Computed values

Within MACE-MPA-0 (machine-learned potential), monoclinic ordered Ge<sub>1.5</sub>Si<sub>1.5</sub>N<sub>4</sub> (space group Pm) (at 4 GPa) is found to have a volume of 11 A^3/atom.

Within PBEsol, orthorhombic ordered Ge<sub>0.125</sub>Si<sub>0.875</sub> (space group Pmm2) (at 2 GPa) is found to have a volume of 20 A^3/atom.

MgZnO2 (space group P4/mmm) (+1.5% biaxial strain in the (001) plane) was studied in WC, where its volume equals 10 A^3/atom.

Within MS2, AlN (space group F-43m) (at 3 GPa) is found to have a volume of 10 A^3/atom. In experiments on AlN (P63mc) at ambient pressure, the volume is 10.43 Å³/atom (diffraction).

trigonal Li<sub>3</sub>Ag<sub>3</sub>Cl<sub>5</sub>Br (space group P3m1) was studied in PBEsol, where its volume equals 19 A^3/atom.

Within PET-MAD-S 1.6 (machine-learned potential), SnSi4Ge5 (space group I-4) (+1% uniaxial strain along [001]) is found to have a volume of 23 A^3/atom.

Si5GeN8 (space group Cc) was studied in PET-MAD-S 1.6 (machine-learned potential), where its volume equals 11 A^3/atom.

Within WC, tetragonal ordered Sn<sub>0.25</sub>Si<sub>0.25</sub>Ge<sub>0.5</sub> (space group P-4m2) is found to have a volume of 25 A^3/atom.

Within PET-OMat-S (machine-learned potential), trigonal ordered InAs<sub>0.5</sub>P<sub>0.5</sub> (space group P3m1) is found to have a volume of 28 A^3/atom.

tetragonal ordered Mg<sub>0.2</sub>Hg<sub>0.8</sub>S (space group I-4) was studied in PBEsol, where its volume equals 25 A^3/atom.

rhombohedral BaTiO3 (space group R3m) was studied in rigid-ion Morse (force field) (remark: doubtful), where its volume equals 13 A^3/atom. Experimentally, BaTiO3 (R3m) has a volume of 12.85 Å³/atom (diffraction).

monoclinic PtPd<sub>3</sub>Si<sub>4</sub> (space group Pm) was studied in r2SCAN, where its volume equals 15 A^3/atom.